First-principles data

At the DFT (r2SCAN) level, ordered Ge0.75Si0.25O2 [C2] shows a cell volume per atom of 14.5 A^3/atom.
At the DFT (PBE) level, Ba2ZrVS6 [P-3m1] shows a cell volume per atom of 24.1 A^3/atom.
At the MACE-MPA-0+D3(BJ) (machine-learned potential) level, orthorhombic antimony selenide [Pnma] (-2.25% isotropic strain within the (100) plane) shows a cell volume per atom of 26.9 A^3/atom. As measured, unstrained Sb2Se3 (Pnma) has a volume of 26.92 Å³/atom (diffraction).
According to PET-OMAD-S (machine-learned potential), ZrMoN2 [P-6m2] (+0.5% isotropic strain within the (0001) plane) has a cell volume per atom of 12.6 A^3/atom.
At the MACE-MPA-0 (machine-learned potential) level, Ti3Co3Ge2Si [P-6] shows a cell volume per atom of 13.5 A^3/atom.
According to DFT (PBE), TaNiSi2 [Pmn21] has a cell volume per atom of 13.5 A^3/atom.
At the DFT (PBE) level, Ho4Co3Ga16 [P4/mmm] shows a cell volume per atom of 17.5 A^3/atom.
At the AM05 level, AgCuCl2 [R3m] (at 1.5 GPa) shows a cell volume per atom of 21.1 A^3/atom.
According to AM05, CsPbI3 (cesium lead iodide) [I4/mcm] (+1.2% [100] uniaxial strain) has a cell volume per atom of 49.1 A^3/atom. Experiment gives unstrained CsPbI3 (Pnma) a volume of 44.51 Å³/atom (295 K, diffraction).
At the DFT (PBE) level, ZrNb5C6 [R32] (at 3 GPa) shows a cell volume per atom of 11.8 A^3/atom.
According to rev-vdW-DF2, In2B2N3P [Pmm2] has a cell volume per atom of 14.5 A^3/atom.
At the DFT (PBEsol) level, Mg6CdZnO8 [P4/mmm] (-1% [001] uniaxial strain) shows a cell volume per atom of 10.0 A^3/atom.
According to DFT (r2SCAN), HfZrGeSiO8 [P-1] has a cell volume per atom of 10.6 A^3/atom.
According to MACE-MPA-0 (machine-learned potential), Ge2N2O [Cmc21] has a cell volume per atom of 14.2 A^3/atom. In the lab, Ge2N2O (Cmc21) shows a volume of 13.68 Å³/atom (diffraction).
At the DFT (PBEsol) level, Ga2CS [R3m] (-1% uniaxial strain along [0001]) shows a cell volume per atom of 16.1 A^3/atom.
At the DFT (PBEsol) level, VTaSi2 [Immm] shows a cell volume per atom of 14.0 A^3/atom.
According to DFT (PBE), GeSi4 [Cm] has a cell volume per atom of 21.0 A^3/atom.
According to PET-OMat-S (machine-learned potential), monoclinic hafnium oxide (-3% isotropic strain within the (001) plane) has a cell volume per atom of 11.3 A^3/atom. As measured, unstrained HfO2 (P21/c) has a volume of 11.53 Å³/atom (diffraction).
At the PBE+D3(BJ) level, SbSCl (antimony sulfochloride) [Pnma] shows a cell volume per atom of 24.7 A^3/atom.
According to SevenNet-0 (machine-learned potential), Hf3TiO8 [Pmm2] has a cell volume per atom of 11.1 A^3/atom.
At the DFT (r2SCAN) level, In3Cu5O4 [P2] shows a cell volume per atom of 16.5 A^3/atom.
According to PBE+D3(BJ), AlB3As4 [Imm2] has a cell volume per atom of 19.1 A^3/atom.
At the PET-OMat-S (machine-learned potential) level, CoPd2Ni3 [Amm2] (-3.6% isotropic strain within the (001) plane) shows a cell volume per atom of 12.1 A^3/atom.
At the DFT (r2SCAN) level, Au2CuSn3 [Cm] (-2% isotropic strain within the (010) plane) shows a cell volume per atom of 21.2 A^3/atom.